DFT results

Within r2SCAN+rVV10, Pb₃SnS₄ in Amm2 (+1.6% biaxial strain in the (001) plane) is found to have an average volume per atom of 25.9 Å^3/atom. Li₂InBS₄ in I-4 was studied in WC, where its average volume per atom equals 18.8 Å^3/atom. As measured, PtTe2 (P-3m1) has a volume of 24.43 Å³/atom (diffraction). Within HISS, PtTe₂ in Pnnm is found to have an average volume per atom of 25.4 Å^3/atom. ZrCuGa in P-6m2 was studied in HSE06 hybrid DFT, where its average volume per atom equals 16.7 Å^3/atom. TaNbGe in Fmmm (+1% uniaxial strain along [001]) was studied in DFT (PBEsol), where its average volume per atom equals 16.6 Å^3/atom. Within DFT (PBEsol), K2Li2ThO4 in C2/m is found to have an average volume per atom of 15.9 Å^3/atom. CoRh₃As₄ in Pm was studied in DFT (PBEsol), where its average volume per atom equals 14.7 Å^3/atom. SrMg₂Lu in P4/mmm was studied in r2SCAN meta-GGA, where its average volume per atom equals 30.7 Å^3/atom. Within DFT-LDA, SiGeS₂Se₂ in P-3m1 is found to have an average volume per atom of 19.6 Å^3/atom. Experiment gives unstrained AuIn2 (Fm-3m) a volume of 22.91 Å³/atom (diffraction). AuIn₂ in Fm-3m (+1% biaxial strain in the (110) plane) was studied in r2SCAN meta-GGA, where its average volume per atom equals 23.9 Å^3/atom. Within MACE-MPA-0 (machine-learned potential), Sc₅YN₆ in P2/m is found to have an average volume per atom of 12.1 Å^3/atom. Within DFT (PBEsol), ScTaO₄ in C2/c (-3.6% biaxial strain in the (001) plane) is found to have an average volume per atom of 10.5 Å^3/atom.